Computed values

Within DFT-LDA, Li2MnCl4 (I-42m) (+2.4% biaxial strain in the (001) plane, other dimensions held) is found to have a net magnetization of 0.7 μ_B/atom.
Co3 V2 Zr1 (P4/mmm, No. 123) was studied in PBEsol+SOC, where its net magnetization equals 0.2 μ_B/atom.
F6 Mo1 Sr1 (Fm-3m, No. 225) was studied in MS-B86bl, where its net magnetization equals 0.2 μ_B/atom.
Cr4 S8 Sn1 (F-43m, No. 216) (↑↑↓↓ spin order) was studied in WC, where its net magnetization equals 0.0 μ_B/atom.
Br5 Cl1 Cr1 Cs2 (I4mm, No. 107) (biaxially strained by +2.4% in the (001) plane) was studied in LAK, where its net magnetization equals 0.2 μ_B/atom.
Within GGA-PBEsol, Co7Pd (Imm2) is found to have a net magnetization of 1.5 μ_B/atom.
Co1 Ir1 Mn1 Pb1 (F-43m, No. 216) (at the lattice parameters of MnIrCoGe) was studied in TPSS, where its net magnetization equals 1.3 μ_B/atom.
Within GGA-PBEsol, CaCoPt2Ga4 (R-3m) is found to have a net magnetization of 0.1 μ_B/atom.
Within rev-vdW-DF2, Re2 Se5 Te3 W2 (P3m1, No. 156) is found to have a net magnetization of 0.0 μ_B/atom.
Within MS-PBEl, K1 Nd1 O2 (R-3m, No. 166) (biaxially strained by +1% in the (10-10) plane) is found to have a net magnetization of 0.8 μ_B/atom.
Ba1 O6 Sr1 Ti1 V1 (F-43m, No. 216) (at the lattice parameters of SrBaZrVO6) was studied in TPSS, where its net magnetization equals 0.1 μ_B/atom.
Ni4 Pt1 (I4/m, No. 87) (+2.4% biaxial strain parallel to (001), zero out-of-plane strain) was studied in DFT-LDA, where its net magnetization equals 0.6 μ_B/atom.
Within r2SCAN+rVV10, F2 Mn1 Ni1 O2 (Cmmm, No. 65) (remark: not the ground state) is found to have a net magnetization of 0.8 μ_B/atom.
Cu1 F6 Ga1 K1 (C2, No. 5) was studied in SCAN0, where its net magnetization equals 0.1 μ_B/atom.
Au2 Ge2 Np1 (I4/mmm, No. 139) was studied in HLE17 (remark: not the ground state; doubtful: the cells may be in different spin or electronic states, so their differences needn't come from the stated change), where its net magnetization equals 0.9 μ_B/atom.
VCo4Ga3 (I4/mmm) was studied in mBEEF, where its net magnetization equals 0.3 μ_B/atom.
Pt3 Se6 Te2 V1 (P3m1, No. 156) (-2% strain applied along the [11-20] axis) was studied in HSE06+D3(BJ), where its net magnetization equals 0.1 μ_B/atom.
Fe3Pt2Ni (C2/m) (at 9 GPa) was studied in r²SCAN, where its net magnetization equals 1.7 μ_B/atom.
Within vdW-DF-C09, Cu3 Ti2 (I4/mmm, No. 139) (+2.25% [001]/[100] shear strain) is found to have a net magnetization of 0.1 μ_B/atom.
Ag3 Ir1 Ni1 Pt2 (Cm, No. 8) (at the lattice parameters of IrNiCu2Ag3) was studied in r²SCAN, where its net magnetization equals 0.3 μ_B/atom.
Cl1 Cr2 I1 S2 (Pmm2, No. 25) was studied in r2SCAN+rVV10, where its net magnetization equals 1.0 μ_B/atom.
Within r²SCAN, Co1 Fe5 (Amm2, No. 38) (+2.4% strain applied along the [100] axis) is found to have a net magnetization of 2.4 μ_B/atom.
Co2 Ga1 Mn1 (Pm-3m, No. 221) was studied in SOGGA (remark: doubtful: the result may owe much to the strain of another method's geometry), where its net magnetization equals 1.1 μ_B/atom. Experimentally, Co2 Ga1 Mn1 (cubic Heusler, Fm-3m) has a saturation moment per atom of 1.01 μB.
O4 Ta1 Ti1 (P2/c, No. 13) was studied in optPBE-vdW, where its net magnetization equals 0.2 μ_B/atom.
Within GGA-PBEsol, γ′-Ni3Al (+1.6% strain applied along the [111] axis) is found to have a net magnetization of 0.2 μ_B/atom. Measurements on unstrained Ni3Al (Pm-3m) find a saturation moment per atom of 0.0563 μB (magnetization measurement).
Within GGA-PBEsol, Ba2HfFeO6 (Fm-3m) is found to have a net magnetization of 0.2 μ_B/atom.
Br6 Cr1 Cs2 In1 (Fm-3m, No. 225) was studied in GGA-PBEsol (remark: not the ground state), where its net magnetization equals 0.3 μ_B/atom.
Cu1 Ga1 Mn2 N1 (P4/mmm, No. 123) was studied in PBEsol+SOC (remark: not the ground state), where its net magnetization equals 1.1 μ_B/atom.
Cr2 Se2 Te2 Ti1 (Cm, No. 8) (-1% strain applied along the [100] axis) was studied in r²SCAN, where its net magnetization equals 1.1 μ_B/atom.
Cu1 P2 U1 (P4/nmm, No. 129) was studied in PBEsol+SOC, where its net magnetization equals 0.4 μ_B/atom. When Cu1 P2 U1 (I4/mmm) is measured, the net moment is 0.245 μB/atom (by magnetic measurements, on a single crystal).
Within vdW-DF, Hg3 Mn3 Se2 Te4 (P3m1, No. 156) is found to have a net magnetization of 1.2 μ_B/atom.
Within vdW-DF2, MnFe2CoNi (Fmm2) (-1% uniaxial strain along [010]) is found to have a net magnetization of 1.4 μ_B/atom.